DFT results

NbTi3Si2Ge2 (space group Pmm2); DFT-PBE; volume: 16.0 Å³ per atom
CsCl-type LaZn (space group Pm-3m); DFT (r2SCAN); cell parameter a: 3.754 Å; calculated density: 6.413 g/cm^3; average nearest-neighbor distance ⟨dNN⟩: 3.251 Å; vs experiment: a = 3.75 Å (B2 (CsCl type))
Ti2SiO6 (space group C2); AM05 (remark: doubtful); electron effective mass: 1.50 m0
Ti2P (space group P-62m); SevenNet-0 (machine-learned potential); volume: 14.8 Å³ per atom
In2AlGaP3As (space group Pmm2); DFT (r2SCAN); frequency of the lowest Γ-point optical mode (negative values denote imaginary frequencies): 67.86 cm^-1; average high-frequency dielectric constant: 9.365; mean long-wavelength refractive index: 3.060
SnZrF6, nanosheet, under an in-plane biaxial strain of -1%; DFT-PBE; E_strain: 1.730 meV per atom; mean in-plane stress (σxx + σyy)/2 (negative in compression): -0.651 N/m
Hf3V3Al6C10 (space group P-3m1); SevenNet-l3i5 (machine-learned potential); formation energy from the elements: -0.44 eV per atom
AgCuIn4 (space group I422); PET-OMat-S (machine-learned potential); formation energy from the elements: 0.01 eV per atom
Mg4AlNbO8 (space group I-4); DFT-PBE; VRH shear modulus G: 33.94 GPa; Hill-averaged Young's modulus: 91.23 GPa; elastic constant C11: 116.4 GPa; elastic constant C12: 89.00 GPa; elastic constant C13: 83.16 GPa
Ta2HfN3 (space group P-6); DFT (LDA); formation energy from the elements: -1.73 eV per atom
AgCuCl2 (space group P3m1), under biaxial strain of +2.4% in the (0001) plane; DFT-PBE; mh* (harmonic average over directions): 0.834 m0; E_strain: 2.538 meV per atom; avg. in-plane stress (+ = tension): 0.868 GPa
hexagonal diamond Si; spline MEAM (force field); volume: 20.1 Å³ per atom; vs experiment: Si (Fd-3m): volume 20.02 Å³/atom (diffraction)
Ge3Si5 (space group P3m1), under biaxial strain of -1% in the (0001) plane; Tersoff (force field); E_strain: 2.699 meV per atom; avg. in-plane stress (+ = tension): -2.094 GPa
CdI2-type MnI2; DFT (LDA) (remark: not the ground state); maximum local spin moment: 4.380 Bohr magnetons; vs experiment: ordered moment 4.6 μB (hexagonal, for Mn, neutron diffraction)
SbBr3 (space group C2/m), -0.8% uniaxial strain along [100]; PBE+D3(BJ); E_strain: 0.167 meV per atom; uniaxial stress σ (positive in tension): -0.162 GPa
YSc4InN6 (space group C2); DFT (r2SCAN); volume: 12.1 Å³ per atom